Simulation summary

[GGA-PBE] ZnAl₂Se₄ (zinc aluminum selenide) in I-4, No. 82, uniaxially strained by -3% along [001]: volume = 25 Å³ per atom [experiment: unstrained ZnAl2Se4 (I-4): volume 23.58 Å³/atom (diffraction)]
[PBE+D3] Cu₂HgSiSe₄ in I-4, No. 82, at p = 4 GPa: volume = 22 Å³ per atom
[DFT-LDA] HInO2 in Pa-3, started as Pa-3: volume = 9 Å³ per atom [experiment: HInO2 (Pmn21): volume 9.80 Å³/atom (diffraction)]
[PBE+U] Cs₃LaV₂O₈ in P2₁/m, No. 11: volume = 20 Å³ per atom
[PET-OMat-S (machine-learned potential)] TaNbB₂ in Pm, No. 6: volume = 11 Å³ per atom
[r²SCAN] HfZr3S8 in I-42m, at 1 GPa: volume = 21 Å³ per atom
[PET-OMat-S (machine-learned potential)] TiPdSi₂ in Pmc2₁, No. 26: volume = 15 Å³ per atom
[GGA-PBEsol] BaMg₂Pb₂ in P4/nmm, No. 129: volume = 30 Å³ per atom [experiment: volume 30.27 Å³/atom (diffraction)]
[PBEsol+D3(BJ)] wurtzite cadmium(II) selenide in P6₃mc, No. 186, uniaxially strained by -1% along [0001]: volume = 27 Å³ per atom [experiment: unstrained CdSe (P63mc): volume 28.05 Å³/atom (diffraction)]
[PET-MAD-S 1.6 (machine-learned potential)] Zr₂CN in Imma, No. 74: volume = 13 Å³ per atom
[PET-OMat-S (machine-learned potential)] FeCoMn₂ in Fm-3m, No. 225: volume = 11 Å³ per atom
[GGA-PBEsol] PtS in P42/mmc: volume = 18 Å³ per atom [experiment: volume 18.36 Å³/atom (diffraction)]
[GFN1-xTB (tight binding)] In4P3N in P-43m, -1.6% biaxial strain in the (001) plane: volume = 24 Å³ per atom
[GGA-PBEsol] ZrTaSi₂ in Pm, No. 6: volume = 16 Å³ per atom
[SevenNet-l3i5 (machine-learned potential)] FeNi₂O₄ in Fd-3m, No. 227: volume = 10 Å³ per atom
[PBE+U] Gd₃AsO₇ in C222₁, No. 20: volume = 13 Å³ per atom
[GGA-PBEsol] In₂Ga₂AlAs₅ in R3m, No. 160: volume = 25 Å³ per atom
[r2SCAN+D3(BJ)-ATM] CdZn2Te3 in I-4m2: volume = 30 Å³ per atom
[PET-OMAD-S (machine-learned potential)] In₂AlP₃ in P3m1, No. 156: volume = 24 Å³ per atom
[PBEsol+D3(BJ)] In₂PAs in Pmn2₁, No. 31: volume = 26 Å³ per atom
[SevenNet-0 (machine-learned potential)] LiCuSi in P-62m, No. 189: volume = 14 Å³ per atom
[GGA-PBE] B1 hafnium(III) nitride: volume = 12 Å³ per atom [experiment: volume 11.53 Å³/atom (diffraction)]
[GGA-PBEsol] BaPb₃ in Pm-3m, No. 221: volume = 32 Å³ per atom
[GGA-PBEsol] willemite-II trisilicon tetranitride, (110) plane strained biaxially by -1.5%: volume = 9 Å³ per atom [experiment: unstrained Si3N4 (P63/m): volume 10.39 Å³/atom (150 K, diffraction)]